Calculated properties

Q: What does r2SCAN+rVV10 give for a (071)-oriented Bi2As surface (space group #74) (remark: perhaps lowered by a distortion)?
A: The γ_surf is 0.39 J/m2.

Task: estimate the r2SCAN+rVV10 result for Mg2HfN2 (space group #166).
Answer: G-modulus 82 GPa and Young's modulus 202 GPa

Task: estimate the phonons at Γ and the response to a field (r2SCAN) result for Cu2AuVSe4 (space group P-42m) (temperature: 600, bands: hse06, carriers: holes, doping: 19).
Answer: total (electronic + ionic) dielectric constant passed to AMSET 8.7 and polar phonon effective energy ħω_eff 17 meV

Task: estimate the r2SCAN+U result for MnPtO4 (space group Fdd2).
Answer: net spin moment 0.00 μB per atom

Q: What does r2SCAN meta-GGA give for Be2GeSiN4 (space group #121)?
A: The G-modulus is 175 GPa and the Young's modulus is 420 GPa.

Task: estimate the r2SCAN+D4 result for GeF2 (space group P212121).
Answer: mean atomic volume 15.6 Å3/atom
Measurements on it find a volume of 16.73 Å³/atom (diffraction).

Task: estimate the r2SCAN meta-GGA result for PrMoN3 (space group #80).
Answer: E_f -1.00 eV atom⁻¹

Task: estimate the HSE06 hybrid DFT result for ZnSnN2 (space group #115).
Answer: calculated E_gap 1.10 eV

Q: What does r2SCAN+rVV10 give for Ag2Sc3AsTe4 (space group #166)?
A: The mean atomic volume is 24.7 Å3/atom.

Q: What does r2SCAN meta-GGA give for Bi8TiF6 (space group #129)?
A: The mean atomic volume is 26.6 Å3/atom.

Task: estimate the r2SCAN meta-GGA result for Ca6Mg2O (space group #225).
Answer: minimum over directions of the phonon-limited resistivity ρ at room temperature (r2SCAN, with SOC correction if any) 34.81 μΩ·cm

Task: estimate the r2SCAN meta-GGA result for a (111)-oriented fluorite-type PtSn2 surface.
Answer: electron work function 4.27 eV